Calculated properties

orthorhombic Mo3ReS4Se4 (Imm2), neutral Re-on-Se antisite defect (next to 3 Mo), 24-atom simulation cell, with respect to the elemental phases by DFT-r2SCAN (remark: doubtful: it includes the strain energy of another functional's geometry) -> formation energy E_f 6.18 eV
alpha-TeO2, substitutional calcium impurity at the tellurium site (Ca_Te), 1 in 8 by WC (remark: doubtful: it includes the strain energy of another functional's geometry) -> substitution energy E_sub -3.48 eV
indium gallium antimonide InGaSb2 (No. 26), (010)-oriented surface, 7.7 Å film by MS0 -> calculated VBM–CBM gap 0.54 eV [measured: bulk Ga0.5In0.5Sb (alloy, F-43m): band gap = 0.34 eV]
Al4CN2O (No. 121), neutral vacant nitrogen site (Va_N), 40-atom cell, from the pure elements by DFT-r2SCAN -> formation energy E_f 5.97 eV
La-Ir-Ni compound LaIrNi2 (No. 160), (11-20)-oriented surface, 6.3 Å film by DFT-r2SCAN -> vacuum work function 3.66 eV
In5P2As3 (I-4m2), (100) surface, 6.4 Å film by DFT (LDA) -> calculated minimum direct band gap 0.847 eV [measured: In5P2As3 (alloy, F-43m): band gap = 0.79 eV (film, 77 K, photoluminescence)]
magnesium zinc oxide Mg2Zn5O7 (No. 44), neutral vacant zinc site (Va_Zn) (site 3 of 3), 28-atom cell by r²SCAN+D4 -> net spin magnetic moment per cell 2 Bohr magnetons, largest atomic spin magnetic moment 0.364 Bohr magnetons
Ga4S4TeSe (No. 44) by DFT-HSE06 -> volume per atom 25.7 Å³/atom